- F3OW (P4_2/mnm): r2SCAN+rVV10 net magnetic moment 0.00 μB per atom
- CrTi3O6 (chromium titanium oxide) (Ia-3): r2SCAN+U+rVV10 energy above competing phases 6 meV/atom
- Cs2MnF6 (cesium manganese fluoride) (Fm-3m): r2SCAN+rVV10 formation energy -3.06 eV per atom
- pre-perovskite O3PbTi: r2SCAN+rVV10 density 6.98 g/cm³, energy above competing phases 21 meV/atom, cohesive energy 5.89 eV/atom [lab value: O3PbTi (tetragonal, P4mm): density = 7.94 g/cm³ (calculated from crystal structure)]
- LiBeH3 (lithium beryllium hydride) (C2/c): r²SCAN electronic permittivity by r2SCAN 3.30
- Cl2CsI (Pa-3): r2SCAN+rVV10 volume 37.8 Å³ per atom [lab value: Cl2CsI (R-3m): volume = 35.27 Å³/atom (diffraction)]
- vacancy-ordered double perovskite Br6Cs2Sn: r²SCAN density 4.33 g/cm³, cohesive energy 2.85 eV/atom
- AgTaCl7 (silver tantalum chloride) (P-1): r2SCAN+rVV10 formation energy -1.24 eV per atom